DFT results

Q: What does DFT-LDA give for rock-salt GeC [Fm-3m] (+3% biaxial strain in the (001) plane) (remark: without LO-TO splitting)?
A: The maximum zone-center phonon frequency (no LO-TO splitting) is 369 cm⁻¹.

Task: estimate the GGA-PBE result for AgOSY [I$\bar{4}$m2] (P = 6 GPa) (remark: without LO-TO splitting).
Answer: maximum zone-center phonon frequency (no LO-TO splitting) 411 cm⁻¹

Task: estimate the DFT-LDA result for cuprite-type Ag$_{2}$O (+1.6% (001) biaxial strain, out-of-plane dimension fixed) (remark: without LO-TO splitting).
Answer: maximum zone-center phonon frequency (no LO-TO splitting) 569 cm⁻¹
Experiment gives unstrained Ag2O (Pn-3m) a highest zone-centre phonon of 540 cm⁻¹ (powder, 300 K, far-infrared absorption).

Task: estimate the GFN1-xTB (tight binding) result for fluorite-type CoSi2 [Fm-3m] (+2% biaxial strain in the (001) plane) (remark: without LO-TO splitting).
Answer: maximum zone-center phonon frequency (no LO-TO splitting) 338 cm⁻¹

Task: estimate the MACE-MPA-0 (machine-learned potential) result for Co$_{2}$FePd [Pmm2] (remark: without LO-TO splitting).
Answer: maximum zone-center phonon frequency (no LO-TO splitting) 221 cm⁻¹

Task: estimate the GFN1-xTB (tight binding) result for CuPt-ordered Ga2PAs [R3m] (+2% biaxial strain in the (0001) plane) (remark: without LO-TO splitting).
Answer: maximum zone-center phonon frequency (no LO-TO splitting) 301 cm⁻¹

Q: What does GGA-PBEsol give for hexagonal O$_{3}$Y$_{2}$ [P$\bar{3}$m1] (+1% isotropic strain within the (10$\bar{1}$0) plane) (remark: without LO-TO splitting)?
A: The maximum zone-center phonon frequency (no LO-TO splitting) is 507 cm⁻¹.
In experiments on unstrained O3Y2 (Ia-3), the highest zone-centre phonon is 592 cm⁻¹ (powder, Raman).

Task: estimate the PET-OMat-S (machine-learned potential) result for CdZnSb4 [F222] (remark: without LO-TO splitting).
Answer: maximum zone-center phonon frequency (no LO-TO splitting) 160 cm⁻¹

Q: What does PET-MAD-S 1.6+D3(BJ) (machine-learned potential) give for HfI$_{8}$Zr [P2] (remark: without LO-TO splitting)?
A: The maximum zone-center phonon frequency (no LO-TO splitting) is 222 cm⁻¹.

Q: What does vdW-DF-cx give for IrKLuO$_{4}$ [I4mm] (remark: without LO-TO splitting)?
A: The maximum zone-center phonon frequency (no LO-TO splitting) is 716 cm⁻¹.

Task: estimate the GGA-PBE result for Al$_{2}$AsP [R3m] (+2.4% isotropic strain within the (0001) plane) (remark: without LO-TO splitting).
Answer: maximum zone-center phonon frequency (no LO-TO splitting) 402 cm⁻¹

Q: What does EAM (force field) give for beta′-AgMg (+1.5% isotropic strain within the (111) plane) (remark: without LO-TO splitting)?
A: The maximum zone-center phonon frequency (no LO-TO splitting) is 243 cm⁻¹.

Q: What does MACE-MPA-0 (machine-learned potential) give for TiV2RuO6 [R3] (remark: without LO-TO splitting)?
A: The maximum zone-center phonon frequency (no LO-TO splitting) is 603 cm⁻¹.

Q: What does PET-OMat-S (machine-learned potential) give for Zr5Al2C3 [R-3m] (remark: without LO-TO splitting)?
A: The maximum zone-center phonon frequency (no LO-TO splitting) is 590 cm⁻¹.

Task: estimate the MACE-MPA-0 (machine-learned potential) result for Ta2Ir3Pt3B2 [P4mm] (remark: without LO-TO splitting).
Answer: maximum zone-center phonon frequency (no LO-TO splitting) 697 cm⁻¹

Q: What does GGA-PBE give for In2GaAlP4 [Pmm2] (remark: without LO-TO splitting)?
A: The maximum zone-center phonon frequency (no LO-TO splitting) is 398 cm⁻¹.

Q: What does rev-vdW-DF2 give for BInN$_{2}$ [P$\bar{6}$m2] (remark: without LO-TO splitting)?
A: The maximum zone-center phonon frequency (no LO-TO splitting) is 889 cm⁻¹.

Task: estimate the MACE-MPA-0 (machine-learned potential) result for CrPb$_{2}$S$_{6}$Sn [Amm2] (remark: without LO-TO splitting).
Answer: maximum zone-center phonon frequency (no LO-TO splitting) 431 cm⁻¹

Task: estimate the GGA-PBEsol result for fluorite-type F$_{2}$Mg (remark: without LO-TO splitting).
Answer: maximum zone-center phonon frequency (no LO-TO splitting) 397 cm⁻¹
Experimentally, F2Mg (rutile, P42/mnm) has a highest zone-centre phonon of 511.2 cm⁻¹ (single crystal, 300 K, Raman spectroscopy).

Task: estimate the GGA-PBEsol result for Hg$_{2}$SSe [P3m1] (remark: without LO-TO splitting).
Answer: maximum zone-center phonon frequency (no LO-TO splitting) 268 cm⁻¹

Q: What does PET-MAD-S 1.6 (machine-learned potential) give for HfO$_{4}$Ti [P2$_{1}$/c] (+2% uniaxial deformation along [100]) (remark: without LO-TO splitting)?
A: The maximum zone-center phonon frequency (no LO-TO splitting) is 790 cm⁻¹.

Q: What does r²SCAN give for cubic Laves phase Mo$_{2}$Zr (+1.6% (001) biaxial strain, out-of-plane dimension fixed) (remark: without LO-TO splitting)?
A: The maximum zone-center phonon frequency (no LO-TO splitting) is 300 cm⁻¹.

Q: What does GFN1-xTB (tight binding) give for GeSi5 [I-4m2] (at 1 GPa) (remark: without LO-TO splitting)?
A: The maximum zone-center phonon frequency (no LO-TO splitting) is 450 cm⁻¹.

Q: What does PBE+D3(BJ) give for CdI2-type MgI2 [P-3m1] (remark: without LO-TO splitting)?
A: The maximum zone-center phonon frequency (no LO-TO splitting) is 267 cm⁻¹.

Task: estimate the GGA-PBEsol result for hexagonal CdS (remark: without LO-TO splitting).
Answer: maximum zone-center phonon frequency (no LO-TO splitting) 295 cm⁻¹
Experimentally, CdS (F-43m) has a highest zone-centre phonon of 246 cm⁻¹ (film, 4.1 nm, 100 K, in situ resonant Raman).

Task: estimate the optB88-vdW result for WC-type MoN (remark: without LO-TO splitting).
Answer: maximum zone-center phonon frequency (no LO-TO splitting) 473 cm⁻¹

Q: What does GGA-PBEsol give for Bi$_{2}$Cl$_{2}$OSe [P$\bar{4}$m2] (remark: without LO-TO splitting)?
A: The maximum zone-center phonon frequency (no LO-TO splitting) is 249 cm⁻¹.

Q: What does SevenNet-0 (machine-learned potential) give for InGaBAs3 [P3m1] (remark: without LO-TO splitting)?
A: The maximum zone-center phonon frequency (no LO-TO splitting) is 457 cm⁻¹.

Q: What does GGA-PBEsol give for Cl$_{6}$Cs$_{2}$Pd [Fm$\bar{3}$m] (remark: without LO-TO splitting)?
A: The maximum zone-center phonon frequency (no LO-TO splitting) is 338 cm⁻¹.
As measured, it has a highest zone-centre phonon of 338 cm⁻¹ (powder, far-infrared ATR peak).

Task: estimate the r²SCAN result for Al$_{3}$LaPt [I4mm] (remark: without LO-TO splitting).
Answer: maximum zone-center phonon frequency (no LO-TO splitting) 332 cm⁻¹

Task: estimate the AM05 result for CuMg [Pm$\bar{3}$m] (under +2.25% shear between [001] and [110]) (remark: without LO-TO splitting).
Answer: maximum zone-center phonon frequency (no LO-TO splitting) 255 cm⁻¹

Q: What does SevenNet-l3i5 (machine-learned potential) give for AgCu$_{4}$Pt [Pm] (remark: without LO-TO splitting)?
A: The maximum zone-center phonon frequency (no LO-TO splitting) is 235 cm⁻¹.